First-principles data

Q: What does hybrid DFT (HSE06) give for a neutral Sn-on-Si antisite (Sn_Si) (site 11 of 11) in Sn₃Ge₂Si₁₁ (No. 8) (48-atom cell)?
A: The computed width of the largest electronic gap close to EF is 0.371 eV and the computed E_gap (HOMO-LUMO) is 0.371 eV.

Q: What does PET-MAD-S 1.6 (machine-learned potential) give for the (010) AlGaInAs₃ surface (No. 44) (6.2 Å film)?
A: The surface energy γ is 0.7 J/m2.

Task: estimate the DFT (PBE) result for LiBC₅ (No. 38).
Answer: ΔEf -0.2 eV per atom

Task: estimate the DFT (r2SCAN) result for a Cd-on-In substitution (Cd_In) (next to 10 In and 2 Sn) in SnIn₃ (No. 65) (1 in 24) (remark: doubtful: it includes the strain energy of another functional's geometry).
Answer: energy of substitution 0.0 eV

Task: estimate the hybrid DFT (HSE06) result for the (100) SnHfSr₂O₆ surface (No. 87) (11.5 Å film).
Answer: computed Eg (direct) 4.184 eV

Q: What does DFT (PBE) give for a neutral Ba monovacancy (V_Ba) in rhombohedral TiBaO₃ (under +1.2% of biaxial strain in the (0001) plane, 35-atom cell, from the pure elements)?
A: The defect formation energy is 8.7 eV.

Task: estimate the GW (G₀W₀@PBE) result for AlGa₃P₂As₂ (No. 6).
Answer: computed band gap Eg 1.9 eV

Q: What does MACE-MPA-0 (machine-learned potential) give for cubic spinel In₂CdO₄?
A: The volume per atom is 14 Å³/atom.
Measurements on it find a volume of 13.75 Å³/atom (diffraction).

Task: estimate the DFT (PBEsol) result for the (001) rock salt MnO surface (10.8 Å film) (remark: not the ground state).
Answer: DOS near EF (about ±0.2 eV) 0.433 states/eV per atom, spin polarisation near the Fermi level 24.60 % and maximum local spin moment 4.277 Bohr magnetons

Q: What does DFT (PBE) give for In substituting for Si (site 2 of 3) in SiC (Imm2) (1 in 15)?
A: The energy of substitution is 2.2 eV.

Task: estimate the DFT (r2SCAN) result for Pb₄C₃Ge (No. 115).
Answer: unit cell dimension a 3.877 Å and c-axis length 11.61 Å

Q: What does DFT (PBEsol) give for TiVO4 (I-4m2) (remark: doubtful: it includes the strain energy of another functional's geometry)?
A: The ΔEf is -2.8 eV per atom.